Computed values

Task: estimate the PBEsol0 result for B2Ga2Al3P7 (space group R3m).
Answer: calculated direct band gap 2.586 eV

Task: estimate the HSE06 result for BeCdZn2S4 (space group R3m) (+1.5% biaxial strain parallel to (0001)).
Answer: calculated direct band gap 2.928 eV

Q: What does HSE06 give for ordered Cd0.4Zn0.6O (space group R3m)?
A: The calculated direct band gap is 1.485 eV.
Measurements on Cd0.4Zn0.6O (alloy, wurtzite, P63mc) find an optical gap of 2.95 eV (direct, electrodeposited polycrystalline film, optical transmission).

Q: What does PBEsol0 give for HgB2C8N8 (space group P-3m1) (+3% biaxial strain in (0001), no Poisson relaxation)?
A: The calculated direct band gap is 7.297 eV.

Q: What does CAM-B3LYP give for TiSiC2 (space group Cm)?
A: The calculated direct band gap is 5.072 eV.

Task: estimate the optB86b-vdW result for KSeO2F (space group P21/m) (uniaxially strained by +1.6% along [100], zero transverse strain).
Answer: calculated direct band gap 3.816 eV

Q: What does HSE06 give for Mg3Zn2Se2Te3 (space group R3m) (+3% biaxial strain in (10-10), no Poisson relaxation)?
A: The calculated direct band gap is 1.632 eV.

Q: What does HSE06 give for ordered Mg0.6Cd0.4O (space group R-3m) (using the Mg3Zn2O5 cell parameters)?
A: The calculated direct band gap is 4.156 eV.

Task: estimate the HSE06 result for NaRa2O6I (space group Fm-3m).
Answer: calculated direct band gap 4.316 eV, Hill shear modulus 45.30 GPa, modulus of elasticity (Hill average) 114.2 GPa, second-order elastic constant C11 132.3 GPa, second-order elastic constant C12 52.98 GPa and second-order elastic constant C44 49.52 GPa

Q: What does r²SCAN give for c-In2O3 (-1.2% biaxial strain parallel to (001))?
A: The calculated direct band gap is 1.706 eV.
Experiment gives In2O3 (Ia-3) an optical gap of 3.75 eV (direct, undoped).

Q: What does HSE06 give for Mg2HgZn5Te8 (space group P3m1)?
A: The calculated direct band gap is 1.491 eV.

Q: What does HSE06 give for ZrSnO4 (space group I-4m2) (+1.6% biaxial strain parallel to (001))?
A: The calculated direct band gap is 5.142 eV.

Q: What does CAM-B3LYP give for MgCd5S3Se3 (space group P3m1)?
A: The calculated direct band gap is 4.459 eV.

Q: What does HSE06 give for fergusonite LaNbO4 (space group C2/c) (+2.4% biaxial strain in the (001) plane)?
A: The calculated direct band gap is 5.820 eV.
In the lab, unstrained LaNbO4 (monoclinic fergusonite, C2/c) shows a band gap of 4.35 eV (powder, UV-vis diffuse reflectance).

Q: What does WC give for NaAg3TiS4 (space group P-43m)?
A: The calculated direct band gap is 1.848 eV.

Q: What does evGW0@r²SCAN give for Sr2CuInO3Te (space group P4/nmm)?
A: The calculated direct band gap is 1.070 eV.

Q: What does LDA give for half-Heusler ZrIrAs?
A: The calculated direct band gap is 0.288 eV.

Task: estimate the GW (G0W0 from HSE06) result for CaCuTeF (space group P4/nmm) (+1.5% biaxial strain parallel to (001)).
Answer: calculated direct band gap 2.777 eV

Q: What does HSE06 give for double perovskite Ba2LuTaO6?
A: The calculated direct band gap is 5.071 eV.

Q: What does HSE06 give for ordered MgSe0.5Te0.5 (space group R-3m)?
A: The calculated direct band gap is 2.078 eV.

Q: What does GLLB-SC give for SrBi2O4 (space group C2/m)?
A: The calculated direct band gap is 3.901 eV.

Q: What does HSE06 give for Ba4AsTe2I (space group I4/mmm) (using the Ba4SbTe2I cell parameters)?
A: The calculated direct band gap is 1.561 eV.

Q: What does revPBE0 give for Ga3B2As5 (space group Imm2)?
A: The calculated direct band gap is 2.119 eV.

Task: estimate the HSE06 result for Ge5SSe2Te2 (space group R3m).
Answer: calculated direct band gap 0.485 eV